| crystal | space group | case | theory | remark | result | experiment |
|---|---|---|---|---|---|---|
| cubic perovskite BaNbO3 | Pm-3m, #221 | - | r2SCAN+rVV10 | - | ρ 6.76 g/cc; ΔE vs. competing phases -35 meV atom⁻¹; cohesive energy 6.70 eV/atom; D(E_F) 0.25 per eV per atom | - |
| LiY2Ir2I2 | P-3m1, #164 | - | a learned potential, which relaxed it where DFT didn't | - | MLIP equilibrium volume V_0 26.29 A^3/atom; E_form (relaxed and evaluated with an ML potential) -1.049 eV/atom; ML-predicted energy above hull at the ML-relaxed geometry 107 meV atom⁻¹ | - |
| Pd2TiTe2 | I-42d, #122 | - | GGA-PBEsol | - | volume per atom 22.8 A^3/atom | - |
| Rb2Zn2AsP | P-6m2 | - | an independent-particle absorption spectrum (r2SCAN+rVV10, shifted to HSE06's gap) | - | birefringence (λ = 589 nm) 1.115; refractive index at 589 nm 3.11; theoretical absorption onset offset E_onset − E_g 0.06 eV | - |
| Zr2AsTe2 | R-3m | - | r²SCAN | - | current spin polarisation (positive for majority spin) 0.0 %; minimum plasma energy ħω_p over all directions 2.02 eV; maximum directional plasma frequency ω_p,max 4.29 eV; resistivity–mean free path product 23.3 10⁻¹⁶ Ω m²; resistivity times electron mean free path along the axis where the product is smallest 17.3 10⁻¹⁶ Ω m²; ρλ along the worst axis 76.4 10⁻¹⁶ Ω m² | - |
| Li2PtGe | F-43m, #216 | - | r²SCAN | - | ρ 8.67 g/cc; ΔE vs. competing phases -33 meV atom⁻¹; cohesive energy 3.84 eV/atom; D(E_F) 0.32 per eV per atom | - |
| Ba3PdGa5 | P-62m, #189 | - | GGA-PBEsol | - | net magnetization 0.00 Bohr magnetons per atom | - |
| Y3ZnC | Cmcm | - | r²SCAN | - | volume per atom 22.9 A^3/atom | - |
| K2Si4O9 | P63/m | temperature: 300, bands: hse06, carriers: holes, doping: 19 | r2SCAN's bands fitted to HSE06's (with spin-orbit coupling) | - | input bandgap (HSE06+SOC) 6.65 eV | - |
| YbSbN2 | R-3m, #166 | - | GGA-PBE | - | E_f -0.14 eV/atom | - |
| Pt3In5Bi | P3m1 | - | a learned potential, on a structure that the potential relaxed and DFT didn't | - | MLIP-relaxed volume (no DFT relaxation) 21.94 A^3/atom; E_f (MLIP energy and geometry, not DFT-relaxed) -0.445 eV/atom; MLIP energy above competing phases (MLIP-relaxed structure, no DFT relaxation) 31 meV atom⁻¹ | - |
| Ca3Au4 | R-3, #148 | - | r2SCAN, from the optical spectrum | - | plasma frequency of the Drude term 3.58 eV | - |
| CaZn2P2 | P-3m1, #164 | temperature: 600, doping: 21 | r²SCAN | - | theoretical bandgap including spin-orbit coupling (negative if the bands overlap) 1.10 eV | - |
| rock-salt SnS | Fm-3m, #225 | - | r2SCAN+rVV10 | - | volume per atom 24.1 A^3/atom | volume 24.39 Å³/atom (diffraction) |
| K3Cd2In2As4 | I-4m2 | - | r²SCAN | - | ρ 4.52 g/cc; ΔE vs. competing phases 82 meV atom⁻¹; cohesive energy 2.36 eV/atom; D(E_F) 0.20 per eV per atom | - |
| KIr2P2 | I4/mmm, #139 | - | GGA-PBEsol | - | net magnetization 0.00 Bohr magnetons per atom | - |
| Rb2AsP2 | Fmmm, #69 | - | r²SCAN | - | electron effective mass m* 0.93 mₑ | - |
| TlNbI6 | R-3, #148 | - | r2SCAN+rVV10 | without LO-TO splitting | highest phonon wavenumber at q = 0 (without LO–TO splitting) 156 1/cm | - |
| Cs2Mo3Sb3 | P-6m2, #187 | - | r2SCAN+rVV10 | - | E_f -0.27 eV/atom | - |
| RbUO3Cl | P21/m, #11 | - | r²SCAN | - | ρ 5.30 g/cc; ΔE vs. competing phases -27 meV atom⁻¹; cohesive energy 5.60 eV/atom | - |
| Na6As2S7 | R3, #146 | - | G₀W₀@r2SCAN | - | lowest direct E_g^QP (G0W0 from r2SCAN) 3.72 eV; energy difference between the lowest direct and fundamental quasiparticle gaps (G₀W₀, r²SCAN starting point) 0.00 eV | - |
| Ga4Al6Sn | I4/mmm, #139 | - | r²SCAN | - | ρ 4.76 g/cc; ΔE vs. competing phases 101 meV atom⁻¹; cohesive energy 3.19 eV/atom; D(E_F) 0.40 per eV per atom | - |
| HfTaB3 | Cmcm | - | r²SCAN | - | ρ 12.51 g/cc; ΔE vs. competing phases 18 meV atom⁻¹; cohesive energy 7.56 eV/atom; D(E_F) 0.13 per eV per atom | - |
| CaMg2SbN | P4/mmm, #123 | - | r²SCAN | - | ε_inf 12.58; lowest optic-mode frequency ω_opt,min 70 1/cm; highest Γ-point phonon frequency including LO–TO splitting 487 1/cm | - |
| Bi2ZnO6 | P42/mnm, #136 | - | HSE | - | theoretical minimum direct band gap 0.60 eV | band gap 1.7 eV (powder, optical band gap) |
| ordered K0.5Na0.5Sn2 | F-43m, #216 | - | r2SCAN, for the best-conducting or the mean polarisation | above a zero of ε1 at 3.70 eV that is too damped to count | ħω_p of the lowest plasmon (most conductive polarisation or polarisation average) 12.22 eV | - |
| LiSiON | Pca21 | - | r2SCAN+D4 | - | main component V_zz of the nitrogen EFG tensor -3.57 10²¹ V/m²; asymmetry parameter of the electric field gradient at the nitrogen site 0.01; highest ¹⁴N NQR frequency 1.329 MHz | - |
| KGaSbH | P63mc, #186 | - | HSE | - | theoretical E_gap 1.54 eV | - |
| InSeF | C2/m, #12 | - | r2SCAN+rVV10 | - | ρ 5.58 g/cc; ΔE vs. competing phases 38 meV atom⁻¹; cohesive energy 3.68 eV/atom | - |
| SrPtGe | Pnma, #62 | - | r2SCAN, for the best-conducting or the mean polarisation | - | ħω_p of the lowest plasmon (most conductive polarisation or polarisation average) 13.49 eV | - |
| AlSeCl7 | R3m, #160 | - | r2SCAN+D4 | - | E_f -1.08 eV/atom | - |
| Nb4NiSi | I422, #97 | - | r²SCAN | - | volume per atom 16.0 A^3/atom | - |